YLuSbTe (C2/m) by DFT-PBEsol => atomic volume 27.6 Å^3/atom
WTiS3Te (P3m1) by HSE06+D3(BJ) => atomic volume 18.7 Å^3/atom
β-MoSi2 (P6222, No. 180) by AM05 => atomic volume 13.1 Å^3/atom [expt.: MoSi2 (I4/mmm): volume = 13.42 Å³/atom (diffraction)]
Ti5Cu3 (P4/mmm, No. 123) by hybrid DFT (HSE06) => atomic volume 15.1 Å^3/atom
Ti2MoPt (P4/mmm, No. 123) by hybrid DFT (HSE06) => atomic volume 15.5 Å^3/atom
In2SnI4 (C2/m, No. 12), at 2 GPa by hybrid DFT (HSE06) => atomic volume 36.4 Å^3/atom
Ca4O3 (P-43m, No. 215) by BEEF-vdW => atomic volume 22.0 Å^3/atom
PtFe2Ni (R-3m, No. 166) by DFT (r2SCAN) => atomic volume 12.8 Å^3/atom